Calculated properties

When Ba6 N6 O1 Os1 Ru1 in #146 is calculated with r2SCAN+D3(BJ) (remark: doubtful: the cell isn't fully relaxed), the volume per atom is 21.4 Å³ per atom. When InGaSb2 in P3m1 is calculated with r2SCAN meta-GGA, the volume per atom is 32.0 Å³ per atom. We ran GFN1-xTB (tight binding) on N4 Si2 Sn1 in #6 and found that its volume per atom is 11.7 Å³ per atom. We ran HSE06 hybrid DFT on C2 Co1 Sc1 in #129 and found that its volume per atom is 9.9 Å³ per atom. When Cd1 O6 Sn2 Zn1 in #146 is calculated with HSE06 hybrid DFT, the volume per atom is 11.8 Å³ per atom. We ran r2SCAN+rVV10 on Al1 Cu1 Ni2 in #139 and found that its volume per atom is 11.2 Å³ per atom. We ran DFT (PBEsol) on Cu2 Se1 Te2 Ti1 in #36 and found that its volume per atom is 20.4 Å³ per atom. When Al2 Ga1 In1 P2 Sb2 in #8 is calculated with PET-OMat-S+D3(BJ) (machine-learned potential), the volume per atom is 25.6 Å³ per atom. When Ge1 P3 Sb1 Si1 Zn2 in #1 is calculated with r2SCAN+rVV10, the volume per atom is 21.1 Å³ per atom. We ran DFT (PBEsol) on Co5Pd in P4/mmm and found that its volume per atom is 11.2 Å³ per atom. We ran HSE06 hybrid DFT on As1 Cd1 Na1 in #216 and found that its volume per atom is 23.5 Å³ per atom. In experiments on As1 Cd1 Na1 (Pnma), the volume is 22.71 Å³/atom (diffraction). When Al4SnSiTe2 in I-4 is calculated with DFT (PBEsol), the volume per atom is 28.1 Å³ per atom.